{"formula": "monoclinic Al14BeSiC12", "sg": "Cm", "xc": "SCAN", "average volume per atom [Å³ per atom]": 11.1}
{"formula": "orthorhombic Al2Ru4Si", "sg": "Pnma", "xc": "r²SCAN", "shear modulus [GPa]": 107, "elastic modulus (E) [GPa]": 280}
{"formula": "tetragonal InAu2Sc", "sg": "P4/mmm", "xc": "r²SCAN", "E_f [eV/atom]": -0.62}
{"formula": "orthorhombic Cs2ThO3 (caesium thorate)", "sg": "Cmcm", "xc": "r²SCAN+rVV10", "E_f [eV/atom]": -2.69}
{"formula": "triclinic NbCrInO7", "sg": "P-1", "xc": "r²SCAN+rVV10", "net magnetic moment μ [μB per atom]": 0.00}
{"formula": "hexagonal Al6Ga11ZnNi18", "sg": "P-62m", "xc": "r²SCAN", "calculated density [g/cm3]": 6.83, "cohesive energy (E_coh) [eV/atom]": 4.26, "N(E_F) [per eV per atom]": 0.378}
{"formula": "Lu3Al5O12", "sg": "Ia-3d", "xc": "r²SCAN", "E_f [eV/atom]": -3.56}
{"formula": "hexagonal Cu3La4Si3Br", "sg": "P-6m2", "xc": "r²SCAN", "calculated band gap [eV]": 0.00}
{"formula": "orthorhombic Sr2Nb2O7 (strontium pyroniobate)", "sg": "Pnma", "case": "non-spin-polarized", "xc": "r²SCAN", "average volume per atom [Å³ per atom]": 14.0, "measured": "Sr2Nb2O7 (Cmc21): volume 13.58 Å³/atom (diffraction)"}
{"formula": "triclinic Ca15Ge8SiO32", "sg": "P1", "xc": "r²SCAN", "bulk modulus K [GPa]": 87}
{"formula": "orthorhombic Na2La2AgB3O9", "sg": "Ima2", "xc": "HSE06", "calculated band gap [eV]": 4.68}
{"formula": "CuGeO3", "sg": "C2/m", "xc": "r²SCAN+U+rVV10", "shear modulus [GPa]": 35, "elastic modulus (E) [GPa]": 93}
{"formula": "monoclinic ordered In0.5Ga0.5AlTe3", "sg": "P2_1", "xc": "HSE06", "average volume per atom [Å³ per atom]": 37.8}
{"formula": "cubic CsTaO3 (caesium tantalate)", "sg": "Fd-3m", "xc": "r²SCAN+rVV10", "shear modulus [GPa]": 98, "elastic modulus (E) [GPa]": 243}
{"formula": "orthorhombic Sn3MnO8", "sg": "Pmmm", "case": "neutral Va_O defect, at the O-rich extreme", "xc": "r²SCAN+rVV10", "formation energy [eV]": 1.78}
{"formula": "hexagonal BeReCN", "sg": "P6_3mc", "xc": "DD-r²SCANH with spin-orbit coupling", "excess of the smallest direct bandgap over the fundamental bandgap at the DD-r2SCANH level [eV]": 1.60}
{"formula": "orthorhombic ZrCa6O8", "sg": "Fmmm", "xc": "r²SCAN", "calculated density [g/cm3]": 3.60, "energy above the convex hull of competing phases [meV per atom]": 43, "cohesive energy (E_coh) [eV/atom]": 6.03}
{"formula": "trigonal Hf6Al4Na2RbN13", "sg": "P-3m1", "xc": "r²SCAN+rVV10", "calculated density [g/cm3]": 7.77, "energy above the convex hull of competing phases [meV per atom]": 48, "cohesive energy (E_coh) [eV/atom]": 6.27}
{"formula": "hexagonal FeB2 (iron diboride)", "sg": "P6_3/mmc", "xc": "r²SCAN", "average volume per atom [Å³ per atom]": 7.6, "measured": "FeB2 (P6/mmm): volume 8.12 Å³/atom (diffraction)"}
{"formula": "orthorhombic Al18Zn2Hf3Mg", "sg": "Pmm2", "xc": "r²SCAN", "average volume per atom [Å³ per atom]": 16.5}
{"formula": "monoclinic SrSO4 (strontium sulphate)", "sg": "P2_1/c", "case": "carriers: electrons", "xc": "HSE06", "smallest HSE06 direct gap between the first and second conduction bands near the band edge (up to 5 eV) [eV]": 1.17}
{"formula": "monoclinic Pt2PdBa", "sg": "C2/m", "xc": "r²SCAN", "E_f [eV/atom]": -0.64}
{"formula": "La3ThW6O24", "sg": "P-1", "xc": "HSE06", "net magnetic moment μ [μB per atom]": 0.00}
{"formula": "monoclinic Ta2La2C3", "sg": "C2/m", "xc": "r²SCAN", "net magnetic moment μ [μB per atom]": 0.00}